{"formula": "α-quartz silica", "sg": "#154", "case": "at 8 GPa", "xc": "DFT (r2SCAN)", "remark": "without LO-TO splitting", "highest zone-center phonon [cm⁻¹]": 1154, "experiment": "SiO2 (P3221) at ambient pressure: highest zone-centre phonon 1157 cm⁻¹ (1.5 K, infrared reflectivity fit)"}
{"formula": "monoclinic CrW2CN2", "sg": "#5", "case": "at 5 GPa", "xc": "DFT (r2SCAN)", "remark": "without LO-TO splitting", "highest zone-center phonon [cm⁻¹]": 725}
{"formula": "rhombohedral Pb5Sn3", "sg": "#160", "xc": "hybrid DFT (HSE06)", "remark": "without LO-TO splitting", "highest zone-center phonon [cm⁻¹]": 149}
{"formula": "orthorhombic copper(I) dicyanamide", "sg": "#63", "xc": "MACE-MPA-0+D3(BJ) (machine-learned potential)", "remark": "doubtful: it relaxed to a cell whose proportions differ from the given one's by over 8%; without LO-TO splitting", "highest zone-center phonon [cm⁻¹]": 2365, "experiment": "highest zone-centre phonon 2294 cm⁻¹ (powder, Raman and infrared spectroscopy)"}
{"formula": "hexagonal ZrSiC2", "sg": "#186", "xc": "vdW-DF2", "remark": "without LO-TO splitting", "highest zone-center phonon [cm⁻¹]": 742}
{"formula": "trigonal Ba3Ga3Ge2SbO14", "sg": "#150", "xc": "DFT-PBEsol", "remark": "without LO-TO splitting", "highest zone-center phonon [cm⁻¹]": 795}
{"formula": "tetragonal Sr2Ca2Bi2S", "sg": "#139", "case": "-3% uniaxial deformation along [001]", "xc": "DFT-PBEsol", "remark": "without LO-TO splitting", "highest zone-center phonon [cm⁻¹]": 387}
{"formula": "tetragonal palladium monosilicide", "sg": "#129", "xc": "HSEsol+SOC", "remark": "without LO-TO splitting", "highest zone-center phonon [cm⁻¹]": 371}
{"formula": "Ge6STe5", "sg": "P-3m1", "xc": "MACE-MPA-0 (machine-learned potential)", "remark": "without LO-TO splitting", "highest zone-center phonon [cm⁻¹]": 191}
{"formula": "TaRuNi4", "sg": "F-43m", "xc": "DFT-PBEsol", "remark": "without LO-TO splitting", "highest zone-center phonon [cm⁻¹]": 438}
{"formula": "rhombohedral YRhH6", "sg": "#166", "xc": "hybrid DFT (HSE06)", "remark": "without LO-TO splitting", "highest zone-center phonon [cm⁻¹]": 2084}
{"formula": "rhombohedral InAl4N4Sb", "sg": "#160", "xc": "PET-OMat-S (machine-learned potential)", "remark": "without LO-TO splitting", "highest zone-center phonon [cm⁻¹]": 810}